Simulation summary

LiAuAl₂ in Fm-3m, No. 225 by r2SCAN meta-GGA => root-mean-square Fermi velocity 8.66 10⁵ m/s, plasma frequency along a 4.75 eV, plasma frequency along b 4.75 eV, plasma frequency along c 4.75 eV
Ba₂SnWO₆ in R-3, No. 148, (3-1-21) face by r2SCAN meta-GGA (remark: perhaps lowered by a distortion) => surface energy 0.23 J/m²
Mg₃Ni₂₀B₆ in Fm-3m, No. 225, (111) face, spin-unpolarized by DFT (PBEsol) => surface energy 2.32 J/m²
CrThAsO₆ in P-31c, No. 163, (10-12) face by r²SCAN+U => surface energy 1.21 J/m²
Ni₁₄BeGe₅ in P4/nmm, No. 129, (102) face, spin-unpolarized by r2SCAN meta-GGA => surface energy 1.75 J/m²
KCu₄S₃ in P4/mmm, No. 123, spin-orbit: if heavy by r2SCAN meta-GGA => resistivity at 300 K of a square wire 8 nm wide in r2SCAN, with any correction for spin-orbit coupling 80.6 μΩ cm
Li2BaSiSe4 in I-42m, (211) surface by r²SCAN+rVV10 => surface energy 0.59 J/m²
Ag₄ZnP₁₂ in P2₁, No. 4, temperature: 300 by HSE06 hybrid DFT => lattice thermal conductivity in its best direction at 300 K by the Boltzmann equation in HSE06 1.46 W/(m K), mean lattice thermal conductivity with one isotope of each element at 300 K by the Boltzmann equation in HSE06 1.09 W/(m K), share of the heat-carrying phonons' scattering that is by four-phonon collisions at 300 K by the Boltzmann equation in HSE06 18.3 %, free path beyond which half of the heat is carried at 300 K by the Boltzmann equation in HSE06 27.7 nm, lattice thermal conductivity along a at 300 K by the Boltzmann equation in HSE06 0.67 W/(m K), lattice thermal conductivity along b at 300 K by the Boltzmann equation in HSE06 1.23 W/(m K)
Tl₄Pb₂Bi in Immm, No. 71 by r2SCAN meta-GGA => energy of formation 0.00 eV per atom
HfTi₂Nb₆Mo in R-3m, No. 166, (01-12) face by r2SCAN meta-GGA => work function 3.63 eV
Lu6Th2V5Re3B32 in Pm by r2SCAN meta-GGA => density 9.14 g/cm³, states at Fermi level 0.11 per eV per atom
ZnBe₁₅O₁₆ in P-4m2, No. 115 by HSE06 hybrid DFT => theoretical least direct gap 5.54 eV
MgZn₃GaAsSe₄ in R3m, No. 160 by r2SCAN meta-GGA => shear modulus 29 GPa, Young's modulus 75 GPa
SrAl₂GeO₆ in P312, No. 149 by r2SCAN meta-GGA => shear modulus 64.6 GPa, Young's modulus 165 GPa
rubidium tetrafluoroaluminate in P4/mbm, No. 127 by r2SCAN meta-GGA => net moment 0.00 μB per atom
GdAu₃O₆ in P-3m1, No. 164, (0001) face by r2SCAN meta-GGA => ionization potential 5.42 eV
CuAl4 in Cmmm by G₀W₀@r²SCAN => lifetime of electrons at 2 eV by G0W0 9.8 fs, inelastic mean free path of electrons at 2 eV by G0W0 11.7 nm, inelastic mean free path of electrons at 5 eV by G0W0 2.9 nm, lifetime of holes at 2 eV by G0W0 10.4 fs, inelastic mean free path of holes at 2 eV by G0W0 11.8 nm
Nd₂BiTe₄ in Imma, No. 74, (112) face by r²SCAN+rVV10 => surface energy 0.49 J/m²
PbGeTe₂ in R3m, No. 160 by r2SCAN meta-GGA => shear modulus 17 GPa, Young's modulus 43 GPa
CuHgF₅ in C2/c, No. 15 by r²SCAN+U => net moment 0.00 μB per atom
Zn₂Sn₂AsP₃ in C2, No. 5, (11-1) face by r2SCAN meta-GGA => surface energy 0.78 J/m²
Ca₄(O₂)F₆ in Cmmm, No. 65, (111) face by r²SCAN+rVV10 => surface energy 0.64 J/m²
Be5PoTe4 in R3m, temperature: 300, mass of: Po, mass: 79.0 by Boltzmann equation in r²SCAN+rVV10, with Po's mass set to 79 => share of the lattice thermal conductivity that is tunnelling between modes at 300 K by the Boltzmann equation in r2SCAN, with one element's mass changed 0.24 %, share of the heat-carrying phonons' scattering that is by four-phonon collisions at 300 K by the Boltzmann equation in r2SCAN, with one element's mass changed 12.6 %, free path beyond which half of the heat is carried at 300 K by the Boltzmann equation in r2SCAN, with one element's mass changed 151.2 nm, lattice thermal conductivity along a at 300 K by the Boltzmann equation in r2SCAN, with one element's mass changed 66.26 W/(m K), lattice thermal conductivity along b at 300 K by the Boltzmann equation in r2SCAN, with one element's mass changed 66.26 W/(m K), lattice thermal conductivity along c at 300 K by the Boltzmann equation in r2SCAN, with one element's mass changed 35.76 W/(m K)
CuZnF₄ in C2/m, No. 12 by r²SCAN+U => energy of formation -2.24 eV per atom
SrPd2Al2 in P4/nmm by r2SCAN meta-GGA => density 5.87 g/cm³, energy above competing phases 14 meV/atom, cohesive energy 4.21 eV/atom, states at Fermi level 0.49 per eV per atom
α-ThSi2-type lanthanum disilicide by r2SCAN meta-GGA => volume 21.9 Å³ per atom
diarsenic trisulfide in Pnma, No. 62, temperature: 600, bands: hse06, doping: 21 by r²SCAN's bands fitted to HSE06's (with spin-orbit coupling) => band gap of the bands used, in HSE06 with spin-orbit coupling, negative for an overlap 1.76 eV
Cu3Ta7O19 in P-1, temperature: 300 by HSE06 hybrid DFT => lattice thermal conductivity in its best direction at 300 K by the Boltzmann equation in HSE06 4.07 W/(m K), mean lattice thermal conductivity with one isotope of each element at 300 K by the Boltzmann equation in HSE06 3.39 W/(m K), share of the heat-carrying phonons' scattering that is by four-phonon collisions at 300 K by the Boltzmann equation in HSE06 9.1 %, free path beyond which half of the heat is carried at 300 K by the Boltzmann equation in HSE06 7.5 nm, lattice thermal conductivity along a at 300 K by the Boltzmann equation in HSE06 2.73 W/(m K), lattice thermal conductivity along b at 300 K by the Boltzmann equation in HSE06 3.20 W/(m K)
tetragonal strontium titanium oxide in I4/mcm, No. 140 by r²SCAN+rVV10 => theoretical band gap 2.35 eV [experiment: band gap 3.22 eV (perovskite, single crystal, 8 K, photoluminescence)]
CsPaO₃ in Pm-3m, No. 221, temperature: 300 by r2SCAN meta-GGA => lattice thermal conductivity along c at 300 K by the Boltzmann equation in r2SCAN 8.34 W/(m K)
Rb4NaLu3Ta2O12 in P21212, gap: HSE06, wavelength: 589, thickness: 500 by r2SCAN meta-GGA => theoretical Kane energy of the transition across the least direct gap 0.20 eV
K6Na6WO6 in R-3 by r²SCAN, from the optical spectrum => plasma energy of the free electrons 1.72 eV